Simulation summary

Task: estimate the DFT-PBE result for Sn (space group #221).
Answer: elastic constant C44 3.95 GPa and Poisson's ratio (Hill average) 0.372
Experimentally, Sn (I41/amd) has a Poisson's ratio of 0.34 (298 K).

Task: estimate the DFT-PBEsol result for B2 CoAl.
Answer: elastic constant C44 152.3 GPa, Poisson's ratio (Hill average) 0.246, longitudinal speed of sound in a polycrystal 7.456 km/s, transverse speed of sound in a polycrystal 4.328 km/s and elastic Debye temperature 638.3 K
When it is measured, the Debye temperature is 630 K (calorimetric, adiabatic low-temperature calorimetry).

Q: What does PET-OMat-S (machine-learned potential) give for Cd2SeTe (space group P3m1)?
A: The lowest optical phonon at the zone centre (negative if imaginary) is 31.95 cm⁻¹.

Task: estimate the PET-MAD-S 1.6 (machine-learned potential) result for Hg5S3Se2 (space group R3m).
Answer: elastic constant C44 11.11 GPa, Poisson's ratio (Hill average) 0.384, longitudinal speed of sound in a polycrystal 2.978 km/s, transverse speed of sound in a polycrystal 1.294 km/s and elastic Debye temperature 144.0 K

Task: estimate the MACE-MPA-0 (machine-learned potential) result for PbSnHf<sub>2</sub>O<sub>6</sub> (space group #123).
Answer: bulk modulus 171 GPa

Q: What does DFT (r2SCAN) give for hexagonal Mg<sub>2</sub>Ni (at 15 GPa)?
A: The density of states within about 0.4 eV of the Fermi level is 0.409 states/eV per atom.

Task: estimate the DFT-PBE result for C54 TiSi<sub>2</sub> (+2.4% uniaxial strain along [010], other dimensions held).
Answer: energy relative to the unstrained cell 7.110 meV/atom and uniaxial stress, positive in tension 6.672 GPa

Task: estimate the hybrid DFT (HSE06) result for Sc3AlN4 (space group R-3m).
Answer: calculated smallest direct gap 2.654 eV

Task: estimate the revPBE result for RuCoNi<sub>2</sub>Si<sub>8</sub> (space group #10).
Answer: density of states within about 0.4 eV of the Fermi level 0.253 states/eV per atom

Q: What does DFT (LDA) give for CoNiO<sub>2</sub> (space group #10) (+2.4% biaxial strain in the (001) plane, other dimensions held)?
A: The mean distance to the nearest neighbour is 2.049 Å, the shortest distance from Co to its first shell of neighbours is 2.049 Å and the longest distance from Co to its first shell of neighbours is 2.089 Å.

Q: What does DFT-PBEsol give for gamma-SnF2 (space group P41212) (+2% biaxial strain in the (001) plane, other dimensions held) (remark: without LO-TO splitting)?
A: The top optical phonon is 414 cm⁻¹.

Q: What does WC give for δ-HfN?
A: The density of states within about 0.2 eV of the Fermi level is 0.300 states/eV per atom and the mean Fermi velocity is 11.04 10⁵ m/s.